Simulation summary

We ran HSEsol on AlBN2 (11-20) (P3m1, no. 156) (10.0 Å thick layer) and found that its calculated smallest direct gap is 3.875 eV. We ran DFT (PBE) on zinc-blende CHf (110) (7.1 Å thick layer) and found that its calculated smallest direct gap is 0.340 eV. In the lab, bulk AlCuTe2 (chalcopyrite, I-42d) shows a band gap of 2.06 eV (300 K). When chalcopyrite AlCuTe2 (110) (6.5 Å thick layer) is calculated with DFT (PBE), the calculated smallest direct gap is 0.423 eV. As measured, bulk CSi (cubic, F-43m) has a smallest direct gap of 6.0 eV (300 K). We ran hybrid DFT (HSE06) on 4H-CSi (10-10) (d_slab = 10.7 Å, hydrogen termination) and found that its calculated smallest direct gap is 3.576 eV. As measured, CdTe (P63mc) has a band gap of 1.47 eV (film, UV-Vis absorption). We ran PBE0@PBE on hexagonal CdTe and found that its calculated smallest direct gap is 1.987 eV. When a 2D slab of PtS2Se2Sn (Pm, no. 6) (thickness 1 layer) is calculated with DFT (r2SCAN), the calculated smallest direct gap is 1.619 eV. As measured, bulk SZn (2H, P63mc) has a band gap of 3.91 eV (2 K, gap at Gamma). We ran DFT (PBE) on hexagonal SZn (11-20) (3.8 Å thick layer) and found that its calculated smallest direct gap is 3.411 eV. When a 2D slab of S5SeSn3 (R3, no. 146) (2 ML) is calculated with hybrid DFT (HSE06), the calculated smallest direct gap is 2.196 eV. We ran hybrid DFT (HSE06) on ordered PbTe0.5S0.5 (11-20) (R-3m, no. 166) (4.4 Å thick layer) and found that its calculated smallest direct gap is 2.273 eV. We ran HSE06@PBE on BaF2I2Sr (P21/m, no. 11) and found that its calculated smallest direct gap is 5.075 eV. Experiment gives bulk GeMg2 (antifluorite, Fm-3m) a smallest direct gap of 1.64 eV (E0 transition at k = 0, tentative assignment, electroreflectance). When cubic GeMg2 (111) (7.3 Å thick layer) is calculated with HSE06+D3(BJ), the calculated smallest direct gap is 1.337 eV. When bulk Hf2SSe3 (alloy, P-3m1) is measured, the band gap is 1.35 eV (300 K, optical absorption edge). We ran HSE06@PBE on a sheet of Hf2SSe3 (Pm) (2 layers) and found that its calculated smallest direct gap is 1.491 eV. In the lab, bulk CdCl2 (R-3m) shows a band gap of 6.4 eV (single crystal, near-normal-incidence reflectance). We ran HSE06+D3(BJ) on a 2D slab of CdCl2 (R-3m, no. 166) (3 ML) and found that its calculated smallest direct gap is 5.107 eV. Experiment gives BN (hexagonal (layered), P63/mmc) a smallest direct gap of 6.42 eV (film, 300 K, photocurrent excitation spectroscopy). When a 2D slab of r-BN (R3m, no. 160) (3 ML) is calculated with rev-vdW-DF2, the calculated smallest direct gap is 4.370 eV. In the lab, bulk ClCs (Pm-3m) shows a band gap of 8.0 eV. When B2 ClCs (110) (5.6 Å thick layer) is calculated with hybrid DFT (HSE06), the calculated smallest direct gap is 5.379 eV. We ran DFT (PBE) on Al2As3Ga (100) (I-4m2, no. 119) (4.0 Å thick layer) and found that its calculated smallest direct gap is 1.782 eV. Measurements on bulk Ag2O (Pn-3m) find a band gap of 1.2 eV (300 K). When the (111) surface of cubic Ag2O (Pn-3m) (5.4 Å film) is calculated with WC, the calculated smallest direct gap is 0.748 eV. As measured, bulk C (diamond, Fd-3m) has a smallest direct gap of 7.35 eV. We ran PBE0@PBE on a (110)-oriented surface of diamond (C) (d_slab = 16.4 Å, hydrogen termination) and found that its calculated smallest direct gap is 3.338 eV. We ran DFT (PBE) on ordered In0.5Sc0.5N (11-20) (P3m1, no. 156) (3.5 Å thick layer) and found that its calculated smallest direct gap is 1.708 eV. When a (010) slab of ordered Mg0.5Zn0.5O (film thickness ca. 11 Å, Miller–Bravais indices {10-10} in the hexagonal parent, Cd substitution at the outermost Mg positions) is calculated with DFT (PBEsol), the calculated smallest direct gap is 0.647 eV. We ran r2SCAN+rVV10 on ordered Mg0.2Hg0.8Te (100) (I-4m2, no. 119) (6.9 Å thick layer) and found that its calculated smallest direct gap is 0.995 eV. In the lab, bulk ZnP2 (P43212) shows a smallest direct gap of 2.46 eV (at an unstated temperature). We ran DFT (PBEsol) on the (001) surface of ZnP2 (P41212) (4.6 Å film) and found that its calculated smallest direct gap is 1.845 eV. We ran DFT (PBEsol) on BrCaPSr (110) (P4/mmm, no. 123) (9.2 Å thick layer) and found that its calculated smallest direct gap is 0.536 eV. We ran HSE06@PBE on ordered Ga0.4Al0.6Sb (Cm, no. 8) and found that its calculated smallest direct gap is 1.190 eV.